Computed values

Q: What does DFT-PBEsol give for trigonal Ru2CoPt4Ge2Si2 (P3m1, trigonal)?
A: The density is 12.62 g/cm³, the mean distance to the nearest neighbour is 2.473 Å, the lattice constant a is 4.067 Å, the lattice constant c is 11.42 Å, the mean distance from Co to its 11 nearest neighbours is 2.769 Å and the mean distance from Pt to its 11 nearest neighbours is 2.740 Å.

Q: What does DFT (LDA) give for triclinic K2Li8TaNbO10 (P1, triclinic)?
A: The density is 4.188 g/cm³, the mean distance to the nearest neighbour is 1.949 Å, the lattice constant a is 5.684 Å, the lattice constant b is 5.779 Å, the lattice constant c is 8.006 Å and the mean distance from Nb to its 5 nearest neighbours is 1.949 Å.

Q: What does DFT-PBE give for tetragonal TiW3Cu4 (I4mm, tetragonal)?
A: The density is 12.33 g/cm³, the mean distance to the nearest neighbour is 2.604 Å, the lattice constant a is 4.543 Å, the lattice constant c is 11.14 Å, the mean distance from Ti to its 14 nearest neighbours is 2.855 Å and the mean distance from W to its 14 nearest neighbours is 2.852 Å.

Task: estimate the DFT-PBEsol result for triclinic SnSi2GeO8 (P-1, triclinic).
Answer: density 5.628 g/cm³, mean distance to the nearest neighbour 1.810 Å, lattice constant a 4.426 Å, lattice constant b 5.207 Å, lattice constant c 5.208 Å and mean distance from Si to its 6 nearest neighbours 1.812 Å

Task: estimate the DFT-PBE result for rhombohedral YSc3In4O12 (R3, rhombohedral).
Answer: density 5.628 g/cm³, mean distance to the nearest neighbour 2.113 Å, lattice constant a 5.510 Å, lattice constant c 29.46 Å, mean distance from Sc to its 6 nearest neighbours 2.155 Å and mean distance from Y to its 6 nearest neighbours 2.275 Å

Task: estimate the DFT-PBEsol result for monoclinic In3P2Sb (Pm, monoclinic).
Answer: density 5.181 g/cm³, mean distance to the nearest neighbour 2.585 Å, lattice constant a 7.470 Å, lattice constant b 4.301 Å, lattice constant c 10.54 Å and β of the conventional cell 90.10 °

Q: What does DFT-PBE give for rhombohedral LuGaAl6O12 (R3, rhombohedral)?
A: The density is 5.245 g/cm³, the mean distance to the nearest neighbour is 1.902 Å, the lattice constant a is 4.949 Å, the lattice constant c is 26.80 Å, the mean distance from Ga to its 6 nearest neighbours is 2.018 Å and the mean distance from Lu to its 6 nearest neighbours is 2.180 Å.

Task: estimate the DFT-PBE result for rhombohedral Na2TaNbS6 (R3, rhombohedral).
Answer: density 3.892 g/cm³, mean distance to the nearest neighbour 2.406 Å, lattice constant a 6.699 Å, lattice constant c 16.87 Å and mean distance from Na to its 6 nearest neighbours 2.921 Å

Q: What does DFT (LDA) give for tetragonal YSc2AlN4 (I-4m2, tetragonal)?
A: The density is 4.837 g/cm³, the mean distance to the nearest neighbour is 2.160 Å, the lattice constant a is 4.510 Å, the lattice constant c is 8.840 Å, the mean distance from Sc to its 6 nearest neighbours is 2.245 Å and the mean distance from Al to its 6 nearest neighbours is 2.210 Å.

Q: What does DFT-PBEsol give for monoclinic ordered CdTe0.5S0.5 (Cm, monoclinic)?
A: The density is 5.477 g/cm³, the mean distance to the nearest neighbour is 2.597 Å, the lattice constant a is 7.546 Å, the lattice constant b is 13.03 Å, the lattice constant c is 7.113 Å and the β of the conventional cell is 90.01 °.

Q: What does DFT (LDA) give for monoclinic Pb4Hf3ZrS12 (Pm, monoclinic)?
A: The density is 6.914 g/cm³, the mean distance to the nearest neighbour is 2.541 Å, the lattice constant a is 8.790 Å, the lattice constant b is 3.695 Å, the lattice constant c is 13.61 Å and the β of the conventional cell is 90.07 °.

Task: estimate the DFT-r2SCAN result for cubic Ta3Sb (Pm-3n, cubic).
Answer: density 15.04 g/cm³, mean distance to the nearest neighbour 2.715 Å, lattice constant a 5.275 Å and mean distance from Ta to its 14 nearest neighbours 3.065 Å
Experiment gives it a = 5.265 Å (diffraction).

Task: estimate the PBE+D3(BJ) result for monoclinic Cd2AsPTe6 (Cm, monoclinic).
Answer: density 5.972 g/cm³, mean distance to the nearest neighbour 2.590 Å, lattice constant a 7.017 Å, lattice constant b 12.16 Å, lattice constant c 7.496 Å and β of the conventional cell 107.5 °

Q: What does DFT-PBEsol give for Ge2Bi2SeSTe3 (Cm)?
A: The density is 6.740 g/cm³, the mean distance to the nearest neighbour is 2.727 Å, the lattice constant a is 13.15 Å, the lattice constant b is 5.925 Å, the lattice constant c is 9.366 Å and the β of the conventional cell is 134.5 °.

Q: What does DFT-PBEsol give for tetragonal ordered Sn0.75Si0.25 (P-4m2, tetragonal)?
A: The density is 5.192 g/cm³, the mean distance to the nearest neighbour is 2.676 Å, the mean distance from Si to its 4 nearest neighbours is 2.638 Å and the mean distance from Sn to its 4 nearest neighbours is 2.740 Å.

Task: estimate the PBE+D3(BJ) result for demicheleite-(Br) (bismuth thiobromide).
Answer: density 6.628 g/cm³, mean distance to the nearest neighbour 2.768 Å, lattice constant a 8.160 Å, lattice constant b 4.054 Å, lattice constant c 9.723 Å and mean distance from Bi to its 5 nearest neighbours 2.835 Å
As measured, it has a density of 6.83 g/cm³ (298 K, X-ray) and a = 8.02, b = 4.01, c = 9.7 Å (diffraction, on the paper's own axes).

Q: What does DFT-PBE give for monoclinic Lu6TaNbO14 (C2/m, monoclinic)?
A: The density is 9.285 g/cm³, the mean distance to the nearest neighbour is 2.068 Å, the lattice constant a is 7.238 Å, the lattice constant b is 10.38 Å, the lattice constant c is 7.371 Å and the β of the conventional cell is 90.04 °.

Q: What does DFT-PBEsol give for monoclinic Ta3W3C5 (Cm, monoclinic)?
A: The density is 15.37 g/cm³, the mean distance to the nearest neighbour is 2.142 Å, the lattice constant a is 5.355 Å, the lattice constant b is 9.288 Å, the lattice constant c is 5.332 Å and the β of the conventional cell is 109.8 °.

Task: estimate the DFT-PBEsol result for monoclinic Ga4Al3InP8 (Pm, monoclinic).
Answer: density 3.597 g/cm³, mean distance to the nearest neighbour 2.367 Å, lattice constant a 7.796 Å, lattice constant b 3.892 Å, lattice constant c 10.99 Å and β of the conventional cell 90.06 °

Task: estimate the DFT-r2SCAN result for monoclinic Pb8TeSSe6 (P2/m, monoclinic).
Answer: density 7.985 g/cm³, mean distance to the nearest neighbour 3.077 Å, lattice constant a 7.586 Å, lattice constant b 4.384 Å, lattice constant c 14.54 Å and β of the conventional cell 99.96 °

Task: estimate the DFT-PBEsol result for cubic Na3AgF4 (Pm-3m, cubic).
Answer: density 3.912 g/cm³, mean distance to the nearest neighbour 2.376 Å, lattice constant a 4.752 Å, mean distance from Ag to its 6 nearest neighbours 2.376 Å and mean distance from Na to its 6 nearest neighbours 2.376 Å

Q: What does DFT-r2SCAN give for monoclinic Ta4CN (P2_1/m, monoclinic)?
A: The density is 15.28 g/cm³, the mean distance to the nearest neighbour is 2.175 Å, the lattice constant a is 4.899 Å, the lattice constant b is 3.099 Å, the lattice constant c is 10.74 Å and the β of the conventional cell is 90.08 °.

Task: estimate the DFT (LDA) result for tetragonal Sr2TiSnO6 (P4mm, tetragonal).
Answer: density 5.924 g/cm³, mean distance to the nearest neighbour 2.071 Å, lattice constant a 5.552 Å, lattice constant c 3.981 Å and mean distance from Sr to its 12 nearest neighbours 2.791 Å

Q: What does DFT-PBEsol give for alpha-CsHF2 (I4/mcm)?
A: The density is 3.985 g/cm³, the mean distance to the nearest neighbour is 1.627 Å, the lattice constant a is 6.103 Å, the lattice constant c is 7.693 Å and the mean distance from Cs to its 8 nearest neighbours is 3.062 Å.
Experimentally, it has a density of 3.86 g/cm³ and a = 6.14, c = 7.84 Å (α, 313 K).

Q: What does DFT-PBEsol give for monoclinic Mg3CdZn2O6 (Cm, monoclinic)?
A: The density is 5.590 g/cm³, the mean distance to the nearest neighbour is 2.098 Å, the lattice constant a is 9.655 Å, the lattice constant b is 4.360 Å, the lattice constant c is 6.113 Å and the β of the conventional cell is 107.9 °.

Task: estimate the DFT-PBE result for TaNb3C4 (Pm-3m).
Answer: density 9.357 g/cm³, mean distance to the nearest neighbour 2.242 Å, lattice constant a 4.483 Å, mean distance from Ta to its 6 nearest neighbours 2.242 Å and mean distance from Nb to its 6 nearest neighbours 2.242 Å

Q: What does DFT-PBEsol give for orthorhombic In2Al2As3Sb (Amm2, orthorhombic)?
A: The density is 4.854 g/cm³, the mean distance to the nearest neighbour is 2.543 Å, the lattice constant a is 4.249 Å, the lattice constant b is 8.459 Å, the lattice constant c is 12.00 Å and the mean distance from As to its 4 nearest neighbours is 2.573 Å.

Q: What does DFT-PBE give for rhombohedral GaAlO3 (R3c, rhombohedral)?
A: The density is 5.120 g/cm³, the mean distance to the nearest neighbour is 1.901 Å, the lattice constant a is 4.937 Å, the lattice constant c is 13.34 Å and the mean distance from Ga to its 6 nearest neighbours is 2.028 Å.

Task: estimate the DFT-r2SCAN result for monoclinic Sn2SiGe3N8 (Pm, monoclinic).
Answer: density 5.375 g/cm³, mean distance to the nearest neighbour 1.848 Å, lattice constant a 8.055 Å, lattice constant b 3.159 Å, lattice constant c 8.147 Å and β of the conventional cell 117.5 °

Q: What does DFT-PBEsol give for tetragonal ordered IrAl0.5Ga0.5 (P4/mmm, tetragonal)?
A: The density is 14.70 g/cm³, the mean distance to the nearest neighbour is 2.605 Å, the mean distance from Ga to its 8 nearest neighbours is 2.605 Å and the mean distance from Al to its 8 nearest neighbours is 2.605 Å.

Q: What does DFT-PBEsol give for orthorhombic Sn2Ge2HfSi3O16 (Pmm2, orthorhombic)?
A: The density is 6.296 g/cm³, the mean distance to the nearest neighbour is 1.839 Å, the lattice constant a is 6.308 Å, the lattice constant b is 6.395 Å, the lattice constant c is 5.893 Å and the mean distance from Si to its 6 nearest neighbours is 1.839 Å.

Task: estimate the DFT-PBEsol result for tetragonal Sr2TiZrO6 (P4/mcc, tetragonal).
Answer: density 5.325 g/cm³, mean distance to the nearest neighbour 2.106 Å, lattice constant a 5.605 Å, lattice constant c 8.144 Å and mean distance from Ti to its 6 nearest neighbours 1.980 Å